## CoPS (Pmn21), -1% uniaxial strain along [100]
MS-PBEl results
mean atomic volume: 13.4 Å³ per atom

## GeSi₂C₃ (Cm), -1% equibiaxial strain in (001)
GFN1-xTB (tight binding) results
mean atomic volume: 11.8 Å³ per atom

## Hf4Si2CN (P-3m1)
PET-MAD-S 1.6 (machine-learned potential) results
mean atomic volume: 15.2 Å³ per atom

## YAu intermetallic (Cmcm)
PBEsol results
mean atomic volume: 23.1 Å³ per atom
experiment: YAu (Pm-3m): volume = 22.54 Å³/atom (diffraction)

## cesium copper bismuth chloride CsCu₂BiCl₆ (R-3)
r2SCAN results
mean atomic volume: 33.3 Å³ per atom

## PF₃ (Ama2), under an applied pressure of 1 GPa
r2SCAN+D3(BJ)-ATM results
mean atomic volume: 15.6 Å³ per atom

## Hf₄CN₃ (Cmmm)
PBEsol results
mean atomic volume: 11.6 Å³ per atom

## L12 Pt₃Ag
SCAN results
mean atomic volume: 15.2 Å³ per atom
experiment: volume = 14.83 Å³/atom (diffraction)

## potassium sodium magnesium arsenide KNaMg₂As₂ (P4mm)
r2SCAN results
mean atomic volume: 25.0 Å³ per atom

## SiP (P-3m1), +0.5% equibiaxial strain in (0001)
r2SCAN+D4 results
mean atomic volume: 20.8 Å³ per atom
experiment: unstrained SiP (Cmc21): volume = 20.64 Å³/atom (293 K, diffraction)

## MnAl₅ intermetallic (P-62m), +1% equibiaxial strain in (0001)
PBEsol results
mean atomic volume: 14.3 Å³ per atom

## Rb2AuCuTe2 (P-6m2)
r2SCAN results
mean atomic volume: 32.7 Å³ per atom

## B₇N₅As₂ (I-4m2)
r2SCAN results
mean atomic volume: 7.8 Å³ per atom

## Li3NbS3Te (R3m), +2% biaxial strain in the (0001) plane
PET-OMat-S (machine-learned potential) results
mean atomic volume: 30.3 Å³ per atom

## TiNbCAs (P-6m2)
PET-OMat-S (machine-learned potential) results
mean atomic volume: 13.9 Å³ per atom

## CuSnBi (P63mc), at 2 GPa
LAK results
mean atomic volume: 26.9 Å³ per atom